Computed values

With DFT-r2SCAN, we obtain for Sn2Mn [#140] a V/N of 20.9 Å³/atom. In the lab, Sn2Mn (I4/mcm) shows a volume of 19.94 Å³/atom (157 K, diffraction).

With MACE-MPA-0 (machine-learned potential), we obtain for WNi3 [#221] a V/N of 12.0 Å³/atom.

With DFT-PBEsol, we obtain for ReCrSc2CSi2 [#1] a V/N of 14.6 Å³/atom.

Calculations on CdPb4S3Te2 [#12] with DFT-HSE06 yield a V/N of 28.1 Å³/atom.